Calculated properties

| Crystal | Symmetry | System | measured | Functional | Remark | Result |
|---|---|---|---|---|---|---|
| 2H-vanadium(IV) sulfide | - | two-dimensional (2D) nanosheet, thickness of 3 layers | - | PBE+D3(BJ) | - | cleavage energy E$_{cl}$ 0.58 J m⁻² |
| trigonal ZrTa$_{2}$C$_{3}$ | P$\bar{3}$m1 | N incorporated on the C sublattice (N$_\text{C}$) (site 2 of 4), substitution level 1/18 | - | SCAN | doubtful: it includes the strain energy of another functional's geometry | ΔE$_{sub}$ -1.53 eV |
| 1T-platinum ditelluride | - | (10$\bar{1}$0)-oriented surface, 10.5 Å thin film | - | CHGNet 0.3.0 (machine-learned potential) | - | surface energy γ 0.36 J m⁻² |
| rock-salt HfN | Fm-3m | (001) surface, 11.2 Å film | - | MACE-MPA-0 (machine-learned potential) | - | surface energy γ 1.38 J m⁻² |
| orthorhombic WMoSe$_{4}$ | Pmmn | two-dimensional (2D) nanosheet, thickness of 2 layers | - | optB88-vdW | - | E$_{vac}$ − E$_{VBM}$ 5.18 eV |
| monoclinic TaVF | Cm | (010)-oriented surface, 4.6 Å thin film | - | DFT (LDA) | - | surface energy γ 1.79 J m⁻² |
| monoclinic Hf$_{3}$ZrSe$_{8}$ | P2/m | As incorporated on the Se sublattice (As$_\text{Se}$) (site 2 of 4), substitution level 1/16 | - | r2SCAN+rVV10 | doubtful: it includes the strain energy of another functional's geometry | ΔE$_{sub}$ 2.28 eV |
| orthorhombic Zr$_{2}$O$_{3}$Se | Pmm2 | vanadium incorporated on the Zr sublattice (next to 6 O), substitution level 1/8 | - | DFT-PBE | - | total spin magnetic moment of the cell 1 μB |
| D022 VAl3 | I4/mmm | Si substituting for Al (site 1 of 2), 1 in 27 | - | r2SCAN+SOC | - | D(E) averaged from about 0.4 eV below to about 0.4 eV above E$_{F}$ 0.214 states/eV per atom |
| tetragonal TiRuNiAl | P4mm | (110)-oriented surface, 8.6 Å thin film | - | DFT-PBE | - | work function Φ 4.62 eV |
| InBP2 | P-4m2 | Zn substituting for B, 1 in 8 | - | DFT-PBE | - | a-axis length 3.641 Å; c 5.617 Å; average distance from the impurity site to the 4 nearest atoms 2.417 Å; change in average atomic volume 3.024 % |
| Sn2SSe | Pmc21 | sheet, 4 layers | - | DFT (LDA) | doubtful | E$_{vac}$ − E$_{VBM}$ 4.72 eV |
| rhombohedral germanium monoselenide | R3m | two-dimensional (2D) nanosheet, 1-layer slab | GeSe (Pnma): smallest direct gap = 1.52 eV (nanostructure, 4 layers, diffuse reflectance) | rev-vdW-DF2 | - | calculated smallest direct gap 2.505 eV |
| monoclinic Ge$_{3}$STe$_{2}$ | Cm | neutral Te monovacancy (V$_\text{Te}$) (site 2 of 2), 24-atom host supercell, chemical potentials taken from the elemental phases | - | DFT-PBEsol | - | formation energy 2.17 eV |
| Heusler Ni$_{2}$MnSn | - | - | volume = 13.85 Å³/atom (diffraction) | MACE-MPA-0 (machine-learned potential) | - | mean atomic volume 14.0 Å3/atom |
| tetragonal SrPd$_{2}$Ge$_{2}$ | I4/mmm | - | - | LAK | - | D(E) averaged from about 0.4 eV below to about 0.4 eV above E$_{F}$ 0.512 states/eV per atom |